Computed values

1. A15 V$_3$Au, Ge dopant on a vanadium site, substitution level 1/24: PBEsol density of states within about 0.4 eV of the Fermi level 1.292 states/eV per atom
2. rhombohedral CoPt$_2$Cu (space group R3m): HSE06 computed band gap 0.00 eV
3. monoclinic Se$_4$TeO (space group C2): rev-vdW-DF2 median energy of the optical transitions 2.602 eV, hole mass (harmonic mean over directions) 0.490 m_e
4. orthorhombic La$_4$SSe$_5$(100) (space group Immm), 4.3 Å thick: HSE06 ionization potential 5.96 eV
5. monoclinic Ti$_3$Nb$_2$Ru$_5$ (space group P2/m): r²SCAN lattice constant a 6.928 Å, lattice constant b 3.096 Å, lattice constant c 6.967 Å, density 9.277 g/cm³, mean distance to the nearest neighbour 2.667 Å, β of the conventional cell 90.39 °
6. tetragonal Al$_2$GeTe (space group I$\bar{4}$2d): HSE06 volume 26.8 Å³ per atom
7. K2S3 (space group Cmc21): HSE06 computed smallest direct gap 2.557 eV
8. 2H-molybdenum ditelluride (space group P6$_3$/mmc), Sn dopant on a Mo site, substitution level 1/8: LDA (remark: doubtful) net spin moment of the cell 0.245 μB, largest spin moment on one atom 0.069 μB
9. hexagonal zinc telluride (space group P6$_4$22), Co dopant on a Zn site, substitution level 1/12: HSE06 computed widest gap near the Fermi level 1.346 eV, computed gap between filled and empty levels 1.346 eV, net spin moment of the cell 3 μB, largest spin moment on one atom 2.573 μB [measured: undoped ZnTe (F-43m): band gap 2.26 eV]
10. tetragonal Ti$_2$NbSi$_2$ (space group P4/mbm): HSE03 density of states within about 0.4 eV of the Fermi level 0.409 states/eV per atom
11. trigonal PdNi$_5$PtGe$_4$ (space group P3m1), neutral Ni vacancy (next to 6 Ge, 4 Ni and 1 Pt), simulation box of 33 atoms: r²SCAN density of states within about 0.4 eV of the Fermi level 0.500 states/eV per atom
12. tetragonal SrCaS$_2$ (space group I4$_1$/amd): vdW-DF-C09 computed band gap 2.31 eV
13. tetragonal MgNiSi (space group P4/nmm), neutral Mg self-interstitial, 48-site supercell, all Δμ = 0 relative to the elemental phases: HSE06 (remark: doubtful: it includes the strain energy of another functional's geometry) defect formation energy 0.83 eV
14. rhombohedral Sc$_4$RuCu$_2$Ga(10$\bar{1}$0) (space group R$\bar{3}$m), 6.6 Å thick: PET-OMAD-S (machine-learned potential) surface energy 1.63 J/m²
15. In4GeS3 (space group I4/mmm): PET-MAD-S 1.6 (machine-learned potential) lowest optical phonon at the zone centre (negative if imaginary) 31.88 cm⁻¹
16. monoclinic Sr$_4$Sn$_2$PO$_7$ (space group Cm), middle pair: SevenNet-0 (machine-learned potential) interaction energy of the pair (negative for attraction) -2.587 eV